Benchmark for Sr3As4 (Fdd2)

### Volume
| source | value | notes |
|---|---|---|
| MACE-MPA-0 (machine-learned potential) | 28.79 Å³/atom | calculated |
| SevenNet-l3i5 (machine-learned potential) | 29.27 Å³/atom | calculated |
| r²SCAN | 28.78 Å³/atom | calculated |
| GGA-PBEsol | 27.77 Å³/atom | calculated |
| SevenNet-0 (machine-learned potential) | 29.47 Å³/atom | calculated |
| HSE | 28.75 Å³/atom | calculated |
| PET-OMat-S (machine-learned potential) | 29.33 Å³/atom | calculated |
| r²SCAN+rVV10 | 28.28 Å³/atom | calculated |
| GGA-PBE | 29.56 Å³/atom | calculated |
| expt. | 28.30 Å³/atom | diffraction |